Calculated properties

zincblende HgS; r2SCAN; volume 26 Å³/atom; vs experiment: volume 25.05 Å³/atom (diffraction)